Measurements on GaP (F-43m) find a band gap of 2.25 eV (zincblende, 300 K). According to GW (G0W0@PBE), GaP has a calculated band gap of 2.1 eV.
At the optB88-vdW level, GeMgO2 (space group P4mm) (at a pressure of 3 GPa) shows a mean electron mass of 0.59 m_e.
According to DFT-PBEsol, Mg3O4Zn (space group Pmmm) (remark: without LO-TO splitting) has a top optical phonon of 565 cm-1.
At the DFT (LDA) level, CMn2O (space group R-3m) shows a density of 6.790 g/cm³, a mean distance to the nearest neighbour of 1.992 Å, a lattice constant a of 2.852 Å, a lattice constant c of 14.36 Å and a mean distance from the Mn site to its 6 nearest neighbours of 2.040 Å.
According to DFT-HSE06, Cl8HfZr (space group P2) has a calculated smallest direct gap of 4.865 eV.
According to SevenNet-l3i5+D3(BJ) (machine-learned potential), Pb2SiGeO8 (space group Pm) (remark: without LO-TO splitting) has a top optical phonon of 807 cm-1.
According to DFT (LDA), GeS2Sc2Te2 (space group R3m) (remark: doubtful: it includes the strain energy of another functional's geometry) has an energy of formation of -0.6 eV/atom.
At the DFT-PBE level, K2LaTe4Y (space group C2/m) shows an energy of formation of -1.5 eV/atom.
At the MACE-MPA-0 (machine-learned potential) level, Cu2InO4Sc (space group C2/m) shows a shear modulus (Hill average) of 34.54 GPa, a Young's modulus (Hill average) of 94.45 GPa, a Poisson's ratio (Hill average) of 0.367, a longitudinal speed of sound in a polycrystal of 5.573 km/s, a transverse speed of sound in a polycrystal of 2.554 km/s and an elastic Debye temperature of 357.7 K.
Experiment gives SnS1.25Se0.75 (alloy, P-3m1) an optical gap of 1.71 eV (300 K, piezoreflectance). At the HSE06@PBE level, Sn4S5Se3 (space group Cm) shows a calculated band gap of 1.2 eV.
At the DFT-PBEsol level, MnO8Sr3V (space group R3m) shows a hole mass (harmonic mean over directions) of 3.314 m_e and a largest spin moment on one atom of 1.581 μB.
According to r²SCAN+rVV10, MoNb2O8Zr (space group Pmm2) (uniaxial [010] strain of +3%, laterally clamped) has a density of states within about 0.4 eV of the Fermi level of 0.785 states/eV per atom.
At the optB86b-vdW level, β-NiZn (space group Pm-3m) shows a density of states within about 0.2 eV of the Fermi level of 0.588 states/eV per atom and a mean Fermi velocity of 4.821 10⁵ m/s.
According to optB88-vdW, Li2S4SnZn (space group I-4) has a mean electron mass of 0.36 m_e.
According to PBE+U, Ba2NiO6Se (space group Fm-3m) has a net moment of 0.0 μB/atom.
According to DFT-PBEsol, a free-standing 2D crystal of O4WZn (ε_biax = -1% in plane) has an energy relative to the unstrained cell of 2.878 meV/atom and a mean in-plane stress, positive in tension of -1.737 N/m.
At the DFT-PBEsol level, AlGa4InP6 (space group Cm) ((100) in-plane biaxial strain of +1.5%) shows a longest distance from Ga to its first shell of neighbours of 2.408 Å and a strain normal to the (100) plane of -0.891 %.
At the DFT-PBE level, S4VW (space group P-6m2) shows a net moment of 0.1 μB/atom.
At the BLYP+D3 level, CdZnSeTe (space group Pmm2) shows a lowest optical phonon at the zone centre (negative if imaginary) of 37.42 cm⁻¹.
According to DFT-PBEsol, KLaO6Sn2 (space group P4/mmm) (remark: doubtful) has a bulk modulus of 157 GPa.
Experiment gives Al (Fm-3m) a volume of 16.60 Å³/atom (diffraction). At the DFT-PBEsol level, Al (space group Fm-3m) shows a volume of 16 Å³/atom.
At the MACE-MPA-0 (machine-learned potential) level, Cu4Ga3O8Sc (space group P-3m1) shows a lowest optical phonon at the zone centre (negative if imaginary) of 27.66 cm⁻¹.
At the rev-vdW-DF2 level, C4GeSi5 (space group P3m1) shows a volume of 13 Å³/atom.
At the DFT (LDA) level, CaO6Ru2Zr (space group R32) shows a net moment of 0.0 μB/atom.